At the r2SCAN level, Ni3Rh3Pt (R-3) shows a volume per atom of 13 Å³/atom.
According to r2SCAN, SrTiIr (P4/nmm) has a volume per atom of 26 Å³/atom.
At the r2SCAN level, ordered AgGa0.25Al0.75 (C2/m) shows a volume per atom of 17 Å³/atom.
According to r²SCAN+rVV10, K3Bi3TiS8 (R-3m) has a volume per atom of 27 Å³/atom.
According to r²SCAN+U, CoMn2Fe3(PO4)6 (P1) has a volume per atom of 12 Å³/atom.
According to r2SCAN, Ba2PdCu2 (C2/m) has a volume per atom of 28 Å³/atom.
At the r2SCAN level, LaCeNi2Ge4 (Amm2) shows a volume per atom of 19 Å³/atom.
At the r2SCAN level, Sr2Ir3PdSn4 (P-4m2) shows a volume per atom of 23 Å³/atom.
Experimentally, K3GeTe3 (C2/c) has a volume of 37.66 Å³/atom (diffraction). According to r²SCAN+rVV10, K3GeTe3 (C2/c) has a volume per atom of 37 Å³/atom.
At the r2SCAN level, Cs2Cu3SnF12 (P21/c) shows a volume per atom of 16 Å³/atom.
According to r2SCAN, PtGaTaO6 (P42nm) has a volume per atom of 11 Å³/atom.
According to r2SCAN, MgNi14Cu (Amm2) has a volume per atom of 11 Å³/atom.
At the r2SCAN level, Y5Cu4Ga (P4/mmm) shows a volume per atom of 21 Å³/atom.
According to r2SCAN, CaSc2HfO6 (R3) has a volume per atom of 12 Å³/atom.
At the r2SCAN level, MnIr5Ga4 (P4/mmm) shows a volume per atom of 14 Å³/atom.
According to r2SCAN, YNiAl11 (C2/m) has a volume per atom of 16 Å³/atom.
At the r²SCAN+U level, gadolinium nickelate (R-3c) shows a volume per atom of 11 Å³/atom.
At the r²SCAN+U level, CuCm2(SO4)2(TeO3)2 (P-1) shows a volume per atom of 14 Å³/atom.
According to r²SCAN+rVV10, Cs3Sr2PbBr9 (P-3m1) has a volume per atom of 41 Å³/atom.
According to r2SCAN, Ra2EuBiO6 (C2/m) has a volume per atom of 17 Å³/atom.
At the r²SCAN+U level, K2NaCo2F7 (C2) shows a volume per atom of 14 Å³/atom.
At the r2SCAN level, MgCoNiGa (F-43m) shows a volume per atom of 13 Å³/atom.
At the r2SCAN level, InTc3O12 (R3c) shows a volume per atom of 20 Å³/atom.
At the r2SCAN level, Ca3Cu2Al9 (Immm) shows a volume per atom of 19 Å³/atom.
According to r2SCAN, Sc2MgHfN (P4/mmm) has a volume per atom of 18 Å³/atom.
At the r2SCAN level, CaCo12B6 (R-3m) shows a volume per atom of 10 Å³/atom.
According to r2SCAN, Sr3Th3NpN8 (R-3m) has a volume per atom of 19 Å³/atom.
According to r²SCAN+rVV10, C14H22O2 (P21) has a volume per atom of 7 Å³/atom.
According to r²SCAN+U, Ba2UF8 (I4/mmm) has a volume per atom of 20 Å³/atom.
According to r²SCAN+rVV10, Ba2InAsS5 (Cmc21) has a volume per atom of 26 Å³/atom.
According to r2SCAN, TlCd3(CO3)4 (R32) has a volume per atom of 12 Å³/atom.
According to r2SCAN, V6W5Mn (Immm) has a volume per atom of 14 Å³/atom.